At the SevenNet-0 (machine-learned potential) level, orthorhombic Sr2SbNbO6 [Pmm2] shows a volume of 17 Å³ per atom. At the DFT (PBE) level, monoclinic NbAs2 [C2/m] shows a volume of 18 Å³ per atom. In experiments on it, the volume is 18.01 Å³/atom (295 K, diffraction). At the DFT (PBE) level, monoclinic V3Co4NiSi4 [Pm] (-0.8% biaxial strain in the (001) plane) shows a volume of 12 Å³ per atom. According to r2SCAN meta-GGA, alpha-quartz SiO2 [P3221] has a volume of 13 Å³ per atom. As measured, it has a volume of 12.56 Å³/atom (diffraction). At the PET-OMat-S (machine-learned potential) level, orthorhombic HfWTi2O8 [Pmmm] (+2.4% biaxial strain in the (001) plane) shows a volume of 12 Å³ per atom. According to PET-OMAD-S (machine-learned potential), tetragonal Hg5Se4Te [I-4m2] has a volume of 30 Å³ per atom. At the r2SCAN meta-GGA level, trigonal MoRu2Ir2Al4 [P3m1] shows a volume of 17 Å³ per atom. At the DFT (PBEsol) level, rhombohedral MgInAlO4 [R3m] shows a volume of 11 Å³ per atom.